Ga4AsBi3 in P-43m / HSE06 / volume per atom 29.6 Å^3/atom
K2NaLiZn2Te4 in C222 / PBEsol+D3 / conduction-band effective mass 0.16 mₑ
Hg3CdTe2Se2 in C2 / r2SCAN / density 7.247 g/cm3 / mean distance to the closest neighbouring atom 2.713 Å / a-axis lattice constant 14.23 Å / b lattice parameter 6.374 Å / unit-cell parameter c 6.366 Å / cell angle beta (conventional cell) 116.5 °
B2 AlNi, sheared by +2.25% between the [001] and [110] axes / PBEsol / DOS within ~0.2 eV of EF 0.415 states/eV per atom / average electron speed at the Fermi level 6.984 10⁵ m/s / strain energy per atom 2.521 meV atom⁻¹ / τ 3.034 GPa
sodium yttrium ruthenium hydride (NaYRuH6) in F-43m, -1.6% equibiaxial strain in (111) / vdW-DF3-opt2 / volume per atom 9.2 Å^3/atom
Ga5N3As2 in R3m / LDA (remark: doubtful: it includes the strain energy of another functional's geometry) / formation enthalpy -0.28 eV per atom
intermetallic FrRb2Ag3Bi2 in R-3m / r2SCAN / density 6.447 g/cm3 / mean distance to the closest neighbouring atom 3.219 Å / a-axis lattice constant 6.553 Å / unit-cell parameter c 23.59 Å / average distance from the Bi site to its 3 nearest neighbors 2.793 Å
lanthanum yttrium oxide (La3YO) in Pm-3m / HSE06 / G_VRH 27.75 GPa / VRH Young's modulus 70.86 GPa / elastic stiffness coefficient c11 75.73 GPa / elastic stiffness coefficient c12 41.42 GPa / elastic stiffness coefficient c44 38.31 GPa / ν (Hill average) 0.277
intermetallic Ti3Ir2CoAl3 in P-62m / r2SCAN / calculated band gap Eg 0.00 eV
intermetallic PdAu2AgIn in P3m1, in the unit cell of CoAu2AgIn / r2SCAN / mean distance to the closest neighbouring atom 2.703 Å / average distance from the Pd site to its 11 nearest neighbors 2.850 Å
cadmium mercury selenide (Cd4HgSe5) in R3m / PBEsol / elastic stiffness coefficient c44 13.06 GPa / ν (Hill average) 0.368 / longitudinal sound velocity vl (polycrystalline) 3.424 km s⁻¹ / transverse sound velocity vt of the polycrystalline aggregate 1.565 km s⁻¹ / Debye temperature derived from elastic moduli 172.4 K
intermetallic SrMg3Pd2 in P6/mmm / TPSS / calculated band gap Eg 0.00 eV
Ca2CdI5Br in Cm / rVV10 / directionally averaged hole effective mass (harmonic mean) 0.635 mₑ / G_VRH 7.98 GPa / VRH Young's modulus 20.68 GPa / maximum phonon frequency at Γ (simulation cell) 207.4 1/cm / alloy formation enthalpy from the C2/m parent compounds Ca2CdI6 and Ca2CdBr6 2.784 meV atom⁻¹ / ν (Hill average) 0.295
PbLi2GeTe4 in I-42m / SOGGA11-X / calculated minimum direct band gap 2.702 eV
intermetallic Nb3Mo3IrAl in R3 / r2SCAN / density 10.08 g/cm3 / mean distance to the closest neighbouring atom 2.597 Å / a-axis lattice constant 7.162 Å / unit-cell parameter c 8.743 Å / average distance from the Ir site to its 12 nearest neighbors 2.829 Å
gallium aluminum germanide (GaAl2Ge) in R3m / PET-OMat-S (machine-learned potential) / elastic stiffness coefficient c44 23.60 GPa / ν (Hill average) 0.361 / longitudinal sound velocity vl (polycrystalline) 4.401 km s⁻¹ / transverse sound velocity vt of the polycrystalline aggregate 2.053 km s⁻¹ / Debye temperature derived from elastic moduli 255.8 K
Al2Ga2S2Te3Se in P1 / r2SCAN / average high-frequency dielectric constant 6.466 / directionally averaged long-wavelength refractive index 2.543
BaBSe3 in P1 / PBEsol / Debye temperature derived from elastic moduli 175.8 K / directionally averaged hole effective mass (harmonic mean) 2.124 mₑ
K2Cs2OAt2 in I4/mmm / SG4 / G_VRH 4.48 GPa / VRH Young's modulus 11.60 GPa / elastic stiffness coefficient c11 21.90 GPa / elastic stiffness coefficient c12 10.02 GPa / elastic stiffness coefficient c13 2.96 GPa
γ''-Ni3Nb in I4/mmm, under uniaxial strain of +1% in the [001] direction / HSE06 / volume per atom 12.0 Å^3/atom [expt.: unstrained Ni3Nb (I4/mmm): volume = 12.14 Å³/atom (diffraction)]
YLaGeSe in R3m / OFR2 / formation enthalpy -1.56 eV per atom
GaAlSrPo4 in I222 / r2SCAN / conduction-band effective mass 0.22 mₑ
ScInAlN3 in P3m1, +1% biaxial strain in the (0001) plane / QSGW / calculated minimum direct band gap 4.040 eV
BiAuOSe in Cmme / PBEsol / bulk modulus 87 GPa
intermetallic MgNb2Rh3 in P4/mmm / PET-OMat-S (machine-learned potential) / G_VRH 58.82 GPa / VRH Young's modulus 157.0 GPa / elastic stiffness coefficient c11 229.6 GPa / elastic stiffness coefficient c12 113.9 GPa / elastic stiffness coefficient c13 129.8 GPa / elastic stiffness coefficient c33 217.2 GPa
ZrVCN in I4_1md / PBEsol / formation enthalpy -1.00 eV per atom
CaIn2Te4 in Cccm / PET-OMAD-S (machine-learned potential) / volume per atom 32.9 Å^3/atom
CuAgPS4 in I-4, -1.5% equibiaxial strain in (001) / HSE06 / calculated band gap Eg 0.00 eV
Al4GeO8 in C2/m / PBEsol / ε(0) 8.8
magnesium scandium zirconium nitride (MgSc2ZrN4) in I-42m / mBEEF / formation enthalpy -1.60 eV per atom
intermetallic SrHgSn in P6_3mc, under uniaxial strain of +1% in the [0001] direction / BEEF-vdW / DOS within ~0.2 eV of EF 0.206 states/eV per atom / strain energy per atom 0.165 meV atom⁻¹ / uniaxial tensile stress (negative in compression) 0.240 GPa
intermetallic Mg2CdSc6Ga3 in Cmmm / PET-OMat-S (machine-learned potential) / formation enthalpy -0.38 eV per atom